Relaxed structures from a DFT study of Cr on Cu's site in Cu2O (Pn-3m)

They can include metastable forms and reference structures, such as a clean host or a free molecule. Learned potentials proposed many of the starting structures, and made any amorphous part.

A periodic cell (CrCu35O18, charge +3), relaxed in r2SCAN with forces of up to 0.10 eV/Å left:
54
Lattice="0 -4.2466 -8.4931 -8.4931 0 4.2466 -4.2466 8.4931 0" pbc="T T T"
Cr -4.236 4.014 -8.254
O -3.237 1.083 -7.432
Cu -4.248 -2.154 -6.425
Cu -2.148 0.014 -6.389
Cu -4.269 2.185 -6.372
Cu -6.288 4.201 -6.433
O -5.271 -1.052 -5.358
O -1.06 -1.075 -5.366
O -5.265 3.223 -5.251
O -9.551 3.214 -5.247
Cu -6.337 -2.106 -4.283
Cu -4.234 0.022 -4.283
Cu -2.088 -2.086 -4.229
Cu -8.504 -0.022 -4.212
Cu -2.136 2.139 -4.231
Cu -10.69 2.208 -4.217
Cu -6.356 2.151 -4.224
Cu -8.476 4.292 -4.203
Cu -4.177 4.265 -4.187
O -7.443 -3.223 -3.296
O -7.462 1.095 -3.195
O -3.205 1.074 -3.182
O -7.372 5.337 -3.161
Cu -8.486 -2.147 -2.189
Cu -4.25 -2.115 -2.155
Cu -6.416 -0.023 -2.179
Cu -10.632 4.225 -2.175
Cu -2.143 0.004 -2.119
Cu -8.512 2.142 -2.106
Cu -4.281 2.123 -2.117
Cu -6.353 4.265 -2.07
Cu -4.224 6.42 -2.05
O -5.371 -1.102 -1.115
O -9.581 3.205 -1.054
O -5.345 3.145 -1.024
O -5.287 7.524 -0.994
Cu -4.262 -0.085 -0.049
Cu -8.535 -0.024 0
Cu -2.093 2.006 0.042
Cu -6.422 2.094 0.037
Cu -4.299 4.235 0.018
Cu -8.505 4.261 0.011
Cu -10.633 6.319 -0.023
Cu -6.371 6.419 0.05
O -7.475 1.011 1.095
O -3.21 0.959 1.051
O -7.452 5.332 1.085
O -11.645 5.329 1.153
Cu -6.376 4.248 2.113
Cu -6.411 -0.005 2.195
Cu -8.502 2.091 2.161
Cu -10.593 4.208 2.173
Cu -8.513 6.373 2.176
O -9.558 3.123 3.25

A periodic cell (CrCu35O18, charge +3, atomic moments summing to 3.4 μB), relaxed in r2SCAN:
54
Lattice="0 -4.2466 -8.4931 -8.4931 0 4.2466 -4.2466 8.4931 0" pbc="T T T"
O -3.21 1.086 -7.482
Cu -4.23 -2.138 -6.416
Cu -2.155 0.036 -6.401
Cu -4.242 2.19 -6.446
Cu -6.32 4.249 -6.443
O -5.276 -1.064 -5.352
O -1.087 -1.039 -5.356
O -9.538 3.237 -5.265
O -5.266 3.231 -5.338
Cu -6.318 -2.113 -4.258
Cu -4.235 -0.003 -4.274
Cu -6.324 2.159 -4.277
Cu -2.105 -2.083 -4.238
Cu -8.441 -0.001 -4.239
Cu -10.649 2.194 -4.247
Cu -8.471 4.303 -4.207
Cu -4.2 4.26 -4.247
O -7.362 -3.148 -3.151
O -7.396 1.11 -3.213
O -3.201 1.075 -3.208
O -7.371 5.334 -3.159
Cu -6.38 -0.005 -2.162
Cu -2.166 -0.017 -2.153
Cu -8.439 -2.073 -2.119
Cu -8.453 2.138 -2.119
Cu -4.27 2.107 -2.133
Cu -6.346 4.247 -2.087
Cu -10.564 4.262 -2.096
Cu -4.294 6.319 -2.132
Cu -8.486 6.366 -2.128
O -5.354 -1.094 -1.094
O -5.369 7.392 -1.098
O -5.329 3.134 -1.037
O -9.526 3.169 -1.044
Cu -4.265 -0.055 -0.039
Cu -8.534 -0.008 -0.003
Cu -10.613 2.123 -0.004
Cu -6.409 2.092 0.029
Cu -2.083 2.053 -0.001
Cu -4.29 4.248 -0.009
Cu -8.5 4.253 0.024
Cu -10.627 6.329 -0.014
Cu -6.414 6.363 0.012
O -3.2 1.016 1.018
O -7.469 1.021 1.088
O -11.644 5.287 1.106
O -7.462 5.317 1.104
Cu -6.37 4.249 2.123
Cu -6.419 0.001 2.195
Cu -8.493 2.06 2.198
Cu -10.575 4.214 2.152
Cu -8.508 6.39 2.17
O -9.523 3.163 3.235
Cr -8.491 -0.001 4.246

A periodic cell (CrCu35O18, charge +1, atomic moments summing to 3.3 μB), relaxed in r2SCAN:
54
Lattice="0 -4.2466 -8.4931 -8.4931 0 4.2466 -4.2466 8.4931 0" pbc="T T T"
O -3.215 1.088 -7.474
Cu -4.225 -2.137 -6.415
Cu -2.156 0.044 -6.393
Cu -4.247 2.187 -6.431
Cu -6.302 4.247 -6.445
O -5.287 -1.076 -5.356
O -1.103 -1.041 -5.351
O -9.554 3.231 -5.27
O -5.272 3.226 -5.324
Cu -4.248 -0.013 -4.272
Cu -6.336 2.156 -4.27
Cu -6.319 -2.106 -4.24
Cu -2.12 -2.093 -4.242
Cu -8.459 0.012 -4.242
Cu -10.673 2.211 -4.236
Cu -8.483 4.282 -4.203
Cu -4.206 4.254 -4.229
O -7.412 1.108 -3.207
O -3.206 1.068 -3.214
O -7.387 5.32 -3.161
O -7.362 -3.136 -3.132
Cu -6.379 0.007 -2.156
Cu -2.169 -0.036 -2.174
Cu -8.464 -2.078 -2.11
Cu -8.461 2.131 -2.101
Cu -4.269 2.114 -2.147
Cu -6.351 4.239 -2.094
Cu -10.56 4.283 -2.075
Cu -4.265 6.325 -2.144
Cu -8.488 6.368 -2.126
O -5.341 -1.074 -1.09
O -5.365 7.382 -1.119
O -5.32 3.138 -1.043
O -9.526 3.177 -1.034
Cu -8.525 -0.007 -0.024
Cu -4.251 -0.033 -0.042
Cu -2.062 2.036 -0.01
Cu -10.614 2.123 -0.002
Cu -6.396 2.093 0.022
Cu -4.275 4.236 -0.007
Cu -8.487 4.263 0.024
Cu -10.613 6.342 -0.01
Cu -6.41 6.357 -0.008
O -3.183 1.02 1.026
O -7.46 1.021 1.073
O -11.627 5.287 1.099
O -7.451 5.331 1.107
Cu -10.574 4.205 2.144
Cu -6.37 4.248 2.121
Cu -6.433 0.002 2.197
Cu -8.486 2.058 2.182
Cu -8.513 6.39 2.17
O -9.518 3.157 3.225
Cr -8.489 0.001 4.245

A periodic cell (CrCu35O18, charge -1, atomic moments summing to 3.2 μB), relaxed in r2SCAN:
54
Lattice="0 -4.2466 -8.4931 -8.4931 0 4.2466 -4.2466 8.4931 0" pbc="T T T"
O -3.177 1.097 -7.419
Cu -4.246 -2.139 -6.391
Cu -2.163 -0.002 -6.363
Cu -4.256 2.156 -6.357
Cu -6.326 4.22 -6.377
O -5.294 -1.061 -5.338
O -1.127 -1.081 -5.302
O -9.536 3.223 -5.323
O -5.296 3.189 -5.239
Cu -6.38 -2.141 -4.316
Cu -8.518 -0.009 -4.283
Cu -4.25 -0.006 -4.255
Cr -8.49 -4.236 -4.243
Cu -2.162 -2.126 -4.209
Cu -6.374 2.115 -4.22
Cu -10.624 2.185 -4.244
Cu -8.473 4.241 -4.227
Cu -4.218 4.25 -4.201
O -7.461 1.038 -3.209
O -3.195 1.069 -3.204
O -7.367 -3.114 -3.111
O -7.424 5.282 -3.137
Cu -6.377 0.007 -2.153
Cu -8.545 -2.13 -2.107
Cu -2.138 0.02 -2.127
Cu -8.486 2.097 -2.122
Cu -4.233 2.133 -2.135
Cu -10.59 4.232 -2.115
Cu -6.341 4.236 -2.092
Cu -8.49 6.367 -2.121
Cu -4.197 6.386 -2.134
O -5.3 -1.035 -1.099
O -9.529 3.166 -1.056
O -5.364 7.374 -1.121
O -5.261 3.19 -1.043
Cu -8.522 -0.004 -0.048
Cu -4.242 0.002 -0.012
Cu -10.611 2.121 -0.007
Cu -6.356 2.115 -0.036
Cu -2.112 2.077 -0.01
Cu -8.484 4.247 -0.001
Cu -4.213 4.254 0.025
Cu -10.578 6.378 -0.036
Cu -6.363 6.391 0.065
O -7.441 1.054 0.991
O -3.185 1.032 1.076
O -11.624 5.338 1.052
O -7.443 5.305 1.083
Cu -6.404 0.035 2.137
Cu -8.482 2.091 2.11
Cu -6.37 4.245 2.12
Cu -10.581 4.263 2.109
Cu -8.481 6.391 2.137
O -9.563 3.162 3.158

A periodic cell (CrCu35O18, atomic moments summing to 4.1 μB), relaxed in r2SCAN:
54
Lattice="0 -4.2466 -8.4931 -8.4931 0 4.2466 -4.2466 8.4931 0" pbc="T T T"
O -3.194 1.074 -7.45
Cu -4.239 -2.14 -6.41
Cu -2.155 0.013 -6.379
Cu -4.244 2.149 -6.385
Cu -6.333 4.245 -6.397
O -5.282 -1.063 -5.349
O -1.098 -1.058 -5.332
O -9.541 3.23 -5.287
O -5.281 3.209 -5.293
Cu -6.337 -2.111 -4.269
Cu -8.475 0.005 -4.251
Cu -4.241 -0.006 -4.261
Cu -2.126 -2.103 -4.231
Cu -6.346 2.148 -4.245
Cu -10.632 2.173 -4.242
Cu -4.206 4.247 -4.226
Cu -8.473 4.269 -4.214
O -7.424 1.088 -3.204
O -3.196 1.072 -3.2
O -7.396 5.313 -3.156
O -7.355 -3.122 -3.133
Cu -6.376 0.007 -2.155
Cu -8.493 -2.105 -2.12
Cu -2.15 -0.005 -2.141
Cu -8.475 2.124 -2.115
Cu -4.254 2.122 -2.135
Cu -10.58 4.25 -2.107
Cu -6.353 4.241 -2.095
Cu -4.233 6.348 -2.133
Cu -8.488 6.367 -2.127
O -5.33 -1.067 -1.097
O -5.375 7.363 -1.12
O -9.536 3.172 -1.048
O -5.306 3.159 -1.046
Cu -8.524 0 -0.026
Cu -4.26 -0.02 -0.033
Cu -10.615 2.123 -0.002
Cu -6.386 2.103 -0.003
Cu -2.103 2.075 -0.004
Cu -4.261 4.244 0.004
Cu -8.495 4.254 0.013
Cu -10.603 6.353 -0.02
Cu -6.398 6.36 0.021
O -7.452 1.041 1.042
O -3.196 1.023 1.041
O -11.629 5.304 1.078
O -7.457 5.315 1.102
Cu -6.401 0.008 2.15
Cu -8.492 2.097 2.133
Cu -10.576 4.235 2.131
Cu -6.37 4.248 2.123
Cu -8.498 6.393 2.165
O -9.539 3.172 3.203
Cr -12.736 8.491 4.244

A periodic cell (CrCu35O18, charge +2, atomic moments summing to 2.3 μB), relaxed in r2SCAN with forces of up to 0.12 eV/Å left:
54
Lattice="0 -4.2466 -8.4931 -8.4931 0 4.2466 -4.2466 8.4931 0" pbc="T T T"
Cr -4.256 4.236 -8.479
O -3.233 1.07 -7.445
Cu -4.238 -2.16 -6.411
Cu -6.364 -0.002 -6.361
Cu -2.16 0.024 -6.375
Cu -4.266 2.182 -6.414
Cu -6.321 4.238 -6.426
O -5.285 -1.086 -5.344
O -1.076 -1.05 -5.347
O -9.559 3.202 -5.252
O -5.278 3.232 -5.306
Cu -6.33 -2.134 -4.252
Cu -4.253 -0.013 -4.266
Cu -6.346 2.162 -4.253
Cu -2.103 -2.089 -4.232
Cu -8.465 -0.001 -4.226
Cu -2.137 2.129 -4.225
Cu -10.68 2.169 -4.229
Cu -8.487 4.274 -4.203
Cu -4.217 4.258 -4.205
O -7.425 1.109 -3.197
O -3.237 1.082 -3.197
O -7.389 5.327 -3.17
O -7.357 -3.17 -3.132
Cu -6.4 -0.003 -2.15
Cu -2.201 -0.014 -2.151
Cu -8.425 -2.086 -2.104
Cu -8.477 2.132 -2.091
Cu -4.303 2.121 -2.119
Cu -6.371 4.247 -2.086
Cu -10.551 4.263 -2.067
Cu -4.296 6.333 -2.126
Cu -8.492 6.364 -2.128
O -5.361 -1.095 -1.094
O -5.386 7.404 -1.107
O -5.356 3.145 -1.023
O -9.528 3.171 -1.005
Cu -4.264 -0.066 -0.04
Cu -8.523 -0.011 0
Cu -2.09 2.036 0.012
Cu -6.412 2.09 0.049
Cu -4.298 4.228 0.013
Cu -8.491 4.255 0.049
Cu -10.63 6.324 -0.011
Cu -6.42 6.367 0.002
O -3.202 0.995 1.03
O -7.467 1.016 1.106
O -11.644 5.294 1.124
O -7.445 5.324 1.114
Cu -6.419 -0.006 2.209
Cu -8.493 2.059 2.211
Cu -10.59 4.203 2.165
Cu -8.505 6.375 2.185
O -9.537 3.15 3.248

A periodic cell (CrCu79O40, charge +1, atomic moments summing to 3.3 μB), relaxed in r2SCAN:
120
Lattice="4.2466 8.4931 8.4931 8.4931 -4.2466 8.4931 4.2466 8.4931 -8.4931" pbc="T T T"
Cu 6.371 6.378 -4.244
Cu 4.261 8.519 -4.232
Cu 6.385 10.621 -4.235
O 5.29 5.319 -3.205
O 5.322 9.57 -3.167
Cu 6.35 4.25 -2.147
Cu 2.134 4.264 -2.136
Cu 4.243 6.383 -2.132
Cu 8.488 6.363 -2.131
Cu 6.382 8.497 -2.114
Cu 8.505 10.601 -2.121
Cu 6.362 12.722 -2.131
O 3.196 3.198 -1.081
O 7.443 7.425 -1.059
O 7.422 11.656 -1.074
Cr 0.003 0 0
Cu 2.167 2.148 0.019
Cu 6.372 2.124 0.001
Cu 8.477 4.221 -0.026
Cu 4.257 4.253 -0.008
Cu 10.673 6.304 -0.001
Cu 6.377 6.366 -0.002
Cu 4.247 8.494 -0.001
Cu 8.496 8.49 0.001
Cu 6.367 10.604 0.002
Cu 8.472 12.725 -0.016
O 9.557 5.275 1.031
O 9.52 13.818 1.031
O 1.117 1.11 1.111
O 5.337 1.07 1.091
O 5.322 5.303 1.062
O 5.31 9.545 1.07
O 9.55 9.559 1.058
Cu 4.267 2.134 2.14
Cu 8.494 2.124 2.137
Cu 6.384 4.246 2.125
Cu 10.67 4.243 2.062
Cu 2.133 4.264 2.131
Cu 4.249 6.363 2.114
Cu 8.514 6.352 2.107
Cu 12.765 6.41 2.147
Cu 6.376 8.483 2.124
Cu 10.605 8.5 2.123
Cu 8.481 10.612 2.123
Cu 6.361 12.723 2.136
Cu 10.593 12.769 2.102
Cu 8.487 14.919 2.074
Cu 2.171 0.041 2.17
O 3.21 -1.059 3.211
O 3.187 3.191 3.186
O 7.444 3.192 3.196
O 11.702 3.218 3.179
O 7.449 7.417 3.17
O 11.655 7.436 3.191
O 7.417 11.661 3.198
O 11.641 11.689 3.159
Cu 10.63 2.146 4.231
Cu 4.261 4.241 4.245
Cu 6.386 6.364 4.234
Cu 4.233 8.467 4.232
Cu 8.486 8.488 4.239
Cu 12.727 8.497 4.247
Cu 10.595 10.619 4.229
Cu 8.48 12.738 4.238
Cu 12.711 12.738 4.223
Cu 4.279 0.001 4.272
Cu 8.508 0.002 4.255
Cu 6.394 2.121 4.265
Cu 8.501 4.253 4.257
Cu 10.601 6.376 4.26
Cu 6.357 10.594 4.262
O 5.349 1.051 5.335
O 9.571 1.079 5.295
O 5.334 5.301 5.301
O 9.537 5.326 5.325
O 5.285 9.521 5.314
O 9.545 9.548 5.298
O 13.8 9.548 5.307
O 13.78 13.798 5.285
Cu 4.225 6.329 6.345
Cu 14.82 12.698 6.325
Cu 8.5 -2.18 6.42
Cu 6.395 -0.031 6.393
Cu 8.507 2.128 6.371
Cu 6.383 4.239 6.371
Cu 10.611 4.259 6.37
Cu 8.472 6.389 6.39
Cu 12.738 6.377 6.379
Cu 6.316 8.497 6.433
Cu 10.605 8.495 6.369
Cu 8.495 10.616 6.357
Cu 12.723 10.607 6.354
O 7.438 3.181 7.437
O 11.677 3.196 7.423
O 11.667 7.437 7.432
O 15.875 11.63 7.383
O 11.653 11.671 7.402
O 7.467 -1.08 7.464
O 7.428 7.466 7.466
Cu 8.516 0.013 8.509
Cu 6.371 2.123 8.494
Cu 10.621 2.136 8.491
Cu 8.492 4.25 8.493
Cu 6.314 6.435 8.498
Cu 10.611 6.375 8.496
Cu 8.511 8.52 8.521
Cu 12.732 8.488 8.502
Cu 14.824 10.594 8.477
O 9.566 1.084 9.567
O 9.545 5.315 9.553
O 13.793 9.544 9.575
Cu 8.483 2.138 10.615
Cu 10.606 4.242 10.607
Cu 8.502 6.376 10.627
Cu 12.745 6.358 10.625
Cu 10.639 8.491 10.64
O 11.665 3.17 11.66
O 11.698 7.421 11.699
Cu 10.602 2.118 12.729
Cu 10.618 6.361 12.739

A periodic cell (CrCu79O40, atomic moments summing to 4.1 μB), relaxed in r2SCAN:
120
Lattice="4.2466 8.4931 8.4931 8.4931 -4.2466 8.4931 4.2466 8.4931 -8.4931" pbc="T T T"
Cu 6.372 6.373 -4.244
Cu 4.257 8.513 -4.229
Cu 6.383 10.625 -4.239
O 5.299 5.317 -3.192
O 5.321 9.572 -3.171
Cu 6.36 4.249 -2.138
Cu 2.129 4.258 -2.137
Cu 4.245 6.379 -2.124
Cu 8.488 6.373 -2.127
Cu 6.378 8.501 -2.117
Cu 8.5 10.611 -2.12
Cu 6.367 12.729 -2.126
O 3.2 3.199 -1.087
O 7.434 7.431 -1.06
O 7.431 11.671 -1.065
Cr 0.001 0 0
Cu 2.15 2.144 -0.009
Cu 6.372 2.126 0.001
Cu 8.479 4.228 -0.014
Cu 4.254 4.252 -0.008
Cu 10.635 6.34 0.003
Cu 6.372 6.369 -0.002
Cu 4.248 8.496 -0.001
Cu 8.493 8.491 -0.001
Cu 6.373 10.613 0.001
Cu 8.49 12.731 -0.003
O 9.545 13.804 1.05
O 1.128 1.126 1.12
O 5.329 1.073 1.083
O 5.316 5.305 1.061
O 9.543 5.285 1.05
O 5.311 9.553 1.062
O 9.552 9.557 1.056
Cu 2.158 0.011 2.148
Cu 4.259 2.135 2.134
Cu 8.492 2.128 2.142
Cu 6.378 4.248 2.126
Cu 10.643 4.244 2.104
Cu 2.129 4.259 2.125
Cu 4.247 6.364 2.116
Cu 8.498 6.357 2.114
Cu 12.743 6.399 2.141
Cu 6.375 8.491 2.117
Cu 10.605 8.497 2.123
Cu 8.489 10.612 2.121
Cu 6.367 12.733 2.138
Cu 10.607 12.748 2.111
Cu 8.495 14.891 2.109
O 3.206 -1.068 3.203
O 3.187 3.194 3.185
O 7.436 3.194 3.198
O 11.693 3.201 3.205
O 7.442 7.428 3.171
O 11.655 7.44 3.195
O 7.434 11.672 3.19
O 11.665 11.684 3.173
Cu 4.258 4.245 4.244
Cu 6.386 6.37 4.236
Cu 4.239 8.476 4.229
Cu 8.488 8.493 4.24
Cu 12.731 8.495 4.248
Cu 6.366 10.606 4.241
Cu 10.608 10.618 4.234
Cu 8.491 12.744 4.241
Cu 12.73 12.74 4.237
Cu 4.262 0.003 4.259
Cu 8.498 0 4.253
Cu 6.382 2.126 4.261
Cu 10.624 2.138 4.252
Cu 8.501 4.252 4.256
Cu 10.604 6.374 4.258
O 5.326 1.06 5.321
O 9.556 1.072 5.303
O 5.337 5.299 5.296
O 9.546 5.318 5.324
O 5.297 9.542 5.288
O 13.801 9.547 5.308
O 9.553 9.551 5.296
O 13.786 13.81 5.294
Cu 14.834 12.728 6.347
Cu 8.492 -2.149 6.383
Cu 6.383 -0.006 6.384
Cu 8.501 2.13 6.373
Cu 6.386 4.244 6.372
Cu 10.613 4.255 6.376
Cu 4.25 6.34 6.351
Cu 8.49 6.388 6.383
Cu 12.742 6.38 6.377
Cu 6.346 8.5 6.391
Cu 10.612 8.497 6.368
Cu 8.497 10.616 6.353
Cu 12.731 10.608 6.359
O 7.444 -1.064 7.445
O 7.439 3.185 7.44
O 11.678 3.192 7.431
O 11.673 7.439 7.433
O 7.444 7.459 7.446
O 15.863 11.611 7.372
O 11.663 11.671 7.41
Cu 8.499 0.01 8.497
Cu 6.372 2.125 8.495
Cu 10.617 2.131 8.492
Cu 8.497 4.251 8.495
Cu 6.352 6.401 8.492
Cu 10.617 6.374 8.496
Cu 8.511 8.515 8.509
Cu 12.735 8.492 8.503
Cu 14.839 10.598 8.502
O 9.559 1.072 9.557
O 9.556 5.312 9.554
O 13.788 9.544 9.582
Cu 8.49 2.131 10.614
Cu 10.611 4.241 10.612
Cu 8.503 6.37 10.623
Cu 12.744 6.365 10.618
Cu 10.63 8.495 10.633
O 11.668 3.17 11.666
O 11.69 7.426 11.687
Cu 10.605 2.116 12.732
Cu 10.618 6.37 12.739

A periodic cell (CrCu35O18, charge +1, net moment 4 μB), relaxed in HSE06:
54
Lattice="0 -4.2466 -8.4931 -8.4931 0 4.2466 -4.2466 8.4931 0" pbc="T T T"
O -3.215 1.095 -7.477
Cu -4.22 -2.139 -6.416
Cu -2.153 0.041 -6.4
Cu -4.246 2.181 -6.428
Cu -6.314 4.245 -6.431
O -5.282 -1.075 -5.36
O -1.102 -1.039 -5.349
O -9.564 3.232 -5.27
O -5.27 3.227 -5.334
Cu -2.121 -2.102 -4.251
Cu -4.247 -0.005 -4.278
Cu -6.34 2.162 -4.271
Cu -6.314 -2.096 -4.233
Cu -8.464 0.015 -4.238
Cu -10.664 2.195 -4.245
Cu -8.477 4.278 -4.21
Cu -4.209 4.256 -4.23
O -7.407 1.105 -3.209
O -3.208 1.073 -3.21
O -7.389 5.321 -3.163
O -7.369 -3.14 -3.138
Cu -2.171 -0.034 -2.173
Cu -8.462 -2.078 -2.105
Cu -4.242 -2.123 -2.125
Cu -6.378 0.013 -2.147
Cu -8.462 2.13 -2.111
Cu -4.269 2.115 -2.137
Cu -6.352 4.234 -2.103
Cu -10.559 4.281 -2.076
Cu -4.268 6.325 -2.146
O -5.341 -1.073 -1.087
O -5.361 7.386 -1.111
O -5.324 3.141 -1.041
O -9.524 3.173 -1.038
Cu -8.522 -0.009 -0.021
Cu -4.256 -0.029 -0.038
Cu -10.613 2.123 -0.001
Cu -6.392 2.086 0.022
Cu -2.069 2.052 -0.002
Cu -4.269 4.232 -0.011
Cu -8.486 4.254 0.029
Cu -6.417 6.345 -0.016
Cu -10.61 6.35 0
O -3.171 1.018 1.024
O -7.463 1.02 1.084
O -11.628 5.286 1.098
O -7.455 5.328 1.109
Cu -6.369 4.249 2.121
Cu -6.419 0.004 2.183
Cu -8.487 2.066 2.179
Cu -10.578 4.206 2.151
Cu -8.516 6.39 2.168
O -9.518 3.152 3.229
Cr -8.488 0 4.245

A periodic cell (CrCu35O18, net moment 5 μB), relaxed in HSE06:
54
Lattice="0 -4.2466 -8.4931 -8.4931 0 4.2466 -4.2466 8.4931 0" pbc="T T T"
O -3.192 1.072 -7.449
Cu -4.239 -2.137 -6.401
Cu -2.145 0.009 -6.386
Cu -4.242 2.15 -6.388
Cu -6.339 4.241 -6.393
O -5.282 -1.059 -5.347
O -1.096 -1.056 -5.326
O -9.544 3.221 -5.292
O -5.283 3.205 -5.296
Cu -6.33 -2.099 -4.254
Cu -8.485 0.01 -4.25
Cu -4.241 0.003 -4.268
Cu -2.127 -2.117 -4.242
Cu -6.352 2.147 -4.246
Cu -10.634 2.166 -4.246
Cu -8.47 4.262 -4.226
Cu -4.213 4.251 -4.229
O -7.424 1.083 -3.203
O -3.199 1.076 -3.199
O -7.403 5.31 -3.161
O -7.356 -3.119 -3.129
Cu -2.157 -0.014 -2.15
Cu -8.485 -2.097 -2.111
Cu -4.242 -2.124 -2.125
Cu -6.376 0.01 -2.146
Cu -8.477 2.123 -2.122
Cu -4.254 2.124 -2.127
Cu -6.354 4.237 -2.105
Cu -10.573 4.26 -2.099
Cu -4.245 6.342 -2.14
O -5.326 -1.062 -1.09
O -5.375 7.362 -1.122
O -9.532 3.17 -1.049
O -5.307 3.165 -1.046
Cu -8.516 -0.004 -0.022
Cu -4.262 -0.014 -0.022
Cu -10.613 2.123 -0.001
Cu -6.38 2.103 -0.003
Cu -2.1 2.081 -0.001
Cu -8.493 4.245 0.02
Cu -4.248 4.238 0.003
Cu -6.403 6.347 0.006
Cu -10.602 6.365 -0.009
O -7.45 1.045 1.046
O -3.192 1.03 1.046
O -11.633 5.303 1.074
O -7.455 5.311 1.099
Cu -6.395 0.01 2.144
Cu -8.493 2.097 2.139
Cu -10.586 4.238 2.137
Cu -6.369 4.249 2.122
Cu -8.497 6.388 2.154
O -9.542 3.174 3.202
Cr -8.49 -0.001 4.244

A periodic cell (CrCu35O18, charge +3), relaxed in HSE06 with forces of up to 0.25 eV/Å left:
54
Lattice="0 -4.2466 -8.4931 -8.4931 0 4.2466 -4.2466 8.4931 0" pbc="T T T"
Cr -4.226 4.008 -8.265
O -3.243 1.107 -7.449
Cu -4.243 -2.161 -6.416
Cu -2.15 0.022 -6.402
Cu -4.259 2.175 -6.376
Cu -6.309 4.223 -6.412
O -5.277 -1.06 -5.357
O -1.069 -1.069 -5.366
O -5.263 3.23 -5.284
O -9.561 3.222 -5.242
Cu -6.343 -2.122 -4.282
Cu -4.245 0.018 -4.28
Cu -2.088 -2.089 -4.234
Cu -8.502 -0.014 -4.224
Cu -2.131 2.135 -4.231
Cu -10.67 2.194 -4.219
Cu -6.352 2.162 -4.227
Cu -8.473 4.283 -4.188
Cu -4.192 4.273 -4.188
O -7.474 -3.251 -3.296
O -7.455 1.091 -3.204
O -3.206 1.071 -3.187
O -7.374 5.34 -3.159
Cu -8.488 -2.136 -2.183
Cu -6.42 -0.02 -2.169
Cu -10.616 4.246 -2.159
Cu -4.249 -2.114 -2.149
Cu -2.139 0.01 -2.119
Cu -8.503 2.132 -2.109
Cu -4.279 2.118 -2.119
Cu -6.351 4.262 -2.076
Cu -4.228 6.414 -2.06
O -5.372 -1.103 -1.115
O -9.574 3.198 -1.057
O -5.344 3.144 -1.025
O -5.264 7.532 -0.974
Cu -4.28 -0.076 -0.046
Cu -8.527 -0.026 -0.006
Cu -2.093 2.016 0.046
Cu -6.415 2.083 0.038
Cu -4.289 4.226 0.014
Cu -8.506 4.259 0.02
Cu -10.638 6.332 -0.012
Cu -6.384 6.418 0.037
O -3.203 0.957 1.043
O -7.476 1.004 1.103
O -7.452 5.34 1.089
O -11.644 5.326 1.15
Cu -6.376 4.249 2.111
Cu -6.411 -0.01 2.192
Cu -8.503 2.082 2.168
Cu -10.591 4.21 2.181
Cu -8.517 6.379 2.179
O -9.556 3.116 3.256

A periodic cell (CrCu35O18, charge +3, net moment 2 μB), relaxed in HSE06 with forces of up to 0.11 eV/Å left:
54
Lattice="0 -4.2466 -8.4931 -8.4931 0 4.2466 -4.2466 8.4931 0" pbc="T T T"
Cr -4.252 4.216 -8.459
O -3.215 1.073 -7.45
Cu -4.209 -2.143 -6.379
Cu -6.373 0.001 -6.359
Cu -2.148 0.02 -6.372
Cu -4.253 2.145 -6.395
Cu -6.338 4.221 -6.405
O -5.276 -1.066 -5.34
O -1.081 -1.038 -5.307
O -9.569 3.191 -5.27
O -5.297 3.193 -5.315
Cu -2.138 -2.101 -4.251
Cu -4.24 -0.002 -4.263
Cu -6.328 -2.098 -4.24
Cu -8.484 0.018 -4.222
Cu -6.366 2.149 -4.242
Cu -2.133 2.123 -4.23
Cu -10.664 2.162 -4.231
Cu -4.237 4.226 -4.222
Cu -8.489 4.258 -4.217
O -7.424 1.101 -3.178
O -3.218 1.076 -3.184
O -7.404 5.314 -3.16
O -7.38 -3.129 -3.134
Cu -2.17 -0.025 -2.15
Cu -8.427 -2.055 -2.071
Cu -6.388 0.016 -2.115
Cu -4.287 2.11 -2.103
Cu -8.466 2.158 -2.104
Cu -10.572 4.308 -2.062
Cu -6.395 4.27 -2.057
Cu -4.301 6.272 -2.143
Cu -8.5 6.369 -2.111
O -5.343 -1.073 -1.06
O -5.371 7.358 -1.113
O -9.549 3.179 -1.031
O -5.36 3.167 -1.038
Cu -6.429 6.277 -0.085
Cu -8.508 -0.007 0.018
Cu -4.256 -0.025 -0.018
Cu -2.084 2.056 0.015
Cu -4.286 4.245 0.001
Cu -8.487 4.253 0
Cu -10.629 6.34 -0.007
Cu -6.398 2.098 0.052
O -3.173 1.013 1.049
O -7.457 1.029 1.115
O -11.649 5.271 1.078
O -7.453 5.31 1.082
Cu -8.529 6.36 2.149
Cu -6.414 -0.009 2.198
Cu -8.505 2.063 2.202
Cu -10.599 4.208 2.161
O -9.538 3.157 3.24

A periodic cell (CrCu35O18, charge -1, net moment 4 μB), relaxed in HSE06:
54
Lattice="0 -4.2466 -8.4931 -8.4931 0 4.2466 -4.2466 8.4931 0" pbc="T T T"
O -3.172 1.079 -7.417
Cu -4.253 -2.135 -6.384
Cu -2.15 -0.008 -6.366
Cu -4.247 2.152 -6.359
Cu -6.336 4.223 -6.37
O -5.295 -1.055 -5.335
O -1.119 -1.081 -5.298
O -9.528 3.213 -5.326
O -5.297 3.183 -5.235
Cu -6.371 -2.13 -4.297
Cu -8.521 -0.004 -4.276
Cu -4.25 0.003 -4.26
Cu -10.621 2.168 -4.251
Cr -8.487 -4.24 -4.242
Cu -2.154 -2.137 -4.216
Cu -6.376 2.117 -4.216
Cu -8.468 4.238 -4.237
Cu -4.219 4.252 -4.208
O -7.459 1.039 -3.203
O -3.2 1.074 -3.202
O -7.368 -3.117 -3.112
O -7.425 5.281 -3.142
Cu -8.534 -2.128 -2.106
Cu -6.381 0.004 -2.146
Cu -2.14 0.017 -2.133
Cu -8.491 2.102 -2.125
Cu -4.234 2.135 -2.128
Cu -10.588 4.234 -2.112
Cu -6.342 4.238 -2.098
Cu -8.488 6.368 -2.12
Cu -4.206 6.383 -2.136
O -5.3 -1.036 -1.097
O -9.528 3.165 -1.057
O -5.362 7.375 -1.121
O -5.266 3.193 -1.048
Cu -8.519 -0.005 -0.041
Cu -4.253 0.008 -0.005
Cu -10.611 2.121 -0.006
Cu -6.356 2.119 -0.037
Cu -2.112 2.088 -0.004
Cu -8.484 4.239 0.005
Cu -4.21 4.248 0.02
Cu -10.584 6.388 -0.03
Cu -6.367 6.379 0.048
O -7.438 1.06 0.987
O -11.628 5.338 1.047
O -3.195 1.041 1.078
O -7.444 5.301 1.081
Cu -6.395 0.029 2.129
Cu -8.488 2.096 2.109
Cu -6.369 4.246 2.12
Cu -10.592 4.266 2.111
Cu -8.477 6.385 2.132
O -9.567 3.177 3.156
